| Formula | Space group | System | Method | Remark | Result | observed |
|---|---|---|---|---|---|---|
| hexagonal MnPtGa | P6₃/mmc, no. 194 | - | r2SCAN+D4 | - | net spin moment 1.3 μ_B/atom | saturation moment per atom = 1.05 μB (Ni2In type, powder, magnetometry) |
| rock-salt PbTe | Fm-3m | on the r2SCAN+rVV10 structure | HISS | - | calculated E_gap 1.3 eV | band gap = 0.3 eV (298 K) |
| orthorhombic iridium monosilicide | - | - | PBE0 | - | average volume per atom 14 A^3/atom | volume = 13.99 Å³/atom (diffraction) |
| lithium copper vanadate | Imma, no. 74 | - | DFT-PBE | of the electrons alone, at long wavelengths | refractive index n 2.57; refractive index anisotropy (Δn) 0.698 | - |